vdW-DF3-opt2 run on Nb2CP2 (C2/m) finished: atomic volume = 14 Å^3/atom
SCAN+rVV10 run on TiAg3 (P63/mmc) finished: N(E) within ~0.4 eV of EF = 0.758 states/eV per atom, spin polarisation of the electronic states near the Fermi level = 34.83 %, largest single-site spin moment (m_max) = 1.096 Bohr magnetons, mixing enthalpy (reference states: Ti and Ag, both in space group P63/mmc) = 99.80 meV/atom
GGA-PBEsol run on Sn3TaC (Pm-3m) finished: softest optical mode frequency at q = 0 (negative if unstable) = -31.05 cm^-1
vdW-DF-cx run on CrC4 (P4/mnc) (remark: doubtful: it includes the strain energy of another functional's geometry) finished: heat of formation = 1.0 eV per atom
r²SCAN run on Al3PSb2 (I-4m2) finished: atomic volume = 26 Å^3/atom
r²SCAN run on Ruddlesden–Popper Sr3Ti2O7 (I4/mmm) finished: softest optical mode frequency at q = 0 (negative if unstable) = 85.75 cm^-1, mean high-frequency relative permittivity = 4.904, n∞ (orientational average) = 2.214, extraordinary minus ordinary refractive index = -0.044; vs measured: electronic permittivity = 4.7 (powder, infrared reflectivity fit)
GGA-PBEsol run on Li3PTeSe3 (Cm), (100)-plane biaxial strain: +0.75% finished: atomic volume = 24 Å^3/atom
rigid-ion Morse (force field) run on SnSiO4 (Cmmm), ε_[001] = +1%, uniaxial finished: atomic volume = 10 Å^3/atom
HSE run on CdZn4SSe4 (I-4m2) finished: calculated minimum vertical band gap = 2.211 eV
AM05 run on Ca2ScTaO6 (I4/m) finished: calculated minimum vertical band gap = 3.590 eV
HSE run on Au2CdSiSe2STe (Cm) finished: D_calc = 6.673 g/cc, average nearest-neighbor distance ⟨dNN⟩ = 2.363 angstrom, unit cell dimension a = 9.116 angstrom, b = 8.176 angstrom, unit-cell edge length c = 7.219 angstrom, angle β between the conventional lattice vectors a and c = 128.0 °
HSE06+D3(BJ) run on PtSnS2Se2 (Pm), at 6 GPa finished: atomic volume = 19 Å^3/atom
PET-OMat-S (machine-learned potential) run on TaRuNiAl (F-43m) finished: polycrystalline shear modulus in the Voigt-Reuss-Hill approximation = 36.21 GPa, VRH Young's modulus = 102.6 GPa, C11 = 216.5 GPa, C12 = 200.8 GPa, C44 = 86.63 GPa, Poisson's ratio (Voigt–Reuss–Hill average) = 0.417
r²SCAN run on Ba2HgTe2F2 (P-4m2) finished: heat of formation = -2.5 eV per atom
GGA-PBEsol run on Ta3HfV2C6 (P4mm) finished: softest optical mode frequency at q = 0 (negative if unstable) = 84.20 cm^-1
MACE-MPA-0 (machine-learned potential) run on Rb2BeO2 (I4/mmm) finished: atomic volume = 22 Å^3/atom